Calculations on Ni4Cu5In3 (space group P3m1) with DFT-HSE06 yield a near-Fermi-level density of states (DOS, window half-width ≈ 0.4 eV) of 0.333 states/eV per atom. Calculations on RbFeGaF6 (space group P312) (+1.2% [0001]/[1-100] shear strain) with mTASK yield a magnetic moment of 0.44 Bohr magnetons per atom. With MACE-MPA-0 (machine-learned potential), we obtain for CaBiTe2Br (space group C2/m) a formation enthalpy of -1.05 eV per atom. With DFT-r2SCAN, we obtain for B2Al5P7 (space group R3m) (at 6 GPa) a calculated band gap of 1.22 eV. With DFT-HSE06, we obtain for La4N2O3 (space group C2/m) a calculated smallest direct gap of 2.854 eV. Calculations on Co3Pt (space group P-6m2) with BEEF-vdW yield a formation enthalpy of 0.03 eV per atom. With DFT-HSE06, we obtain for BeHg3S4 (space group P-43m) (+2.4% (001) biaxial strain) a calculated smallest direct gap of 1.403 eV, a direction-averaged hole mass m_h (harmonic mean) of 0.864 m0, a strain energy per atom of 5.347 meV per atom and an avg. in-plane stress (+ = tension) of 1.654 GPa. With DFT-HSE06, we obtain for Rb2LiAsF6 (space group Fm-3m) (-2.4% uniaxial strain parallel to [001]) a calculated smallest direct gap of 6.267 eV, a strain energy per atom of 0.569 meV per atom and a uniaxial normal stress (compression negative) of -0.547 GPa. Calculations on Ba3In2O6 (space group I4/mmm) (-1.5% uniaxial strain parallel to [100]) with DFT-PBEsol yield an average volume per atom of 17.0 Å³ per atom. As measured, unstrained Ba3In2O6 (I4/mmm) has a volume of 17.33 Å³/atom (diffraction). Calculations on TaTi3C2Al2 (space group Pmm2) with PET-OMat-S (machine-learned potential) yield a formation enthalpy of -0.20 eV per atom. Calculations on Ga2Sb4N3P3 (space group P3m1) (lattice fixed to that of Ga2Al4N3P3) with DFT-HSE06 yield a calculated band gap of 0.00 eV. Calculations on PdNiPtSi2 (space group Pmc21) (-1.2% (100) biaxial strain) with HSE12s+SOC yield a near-Fermi-level density of states (DOS, window half-width ≈ 0.2 eV) of 0.102 states/eV per atom.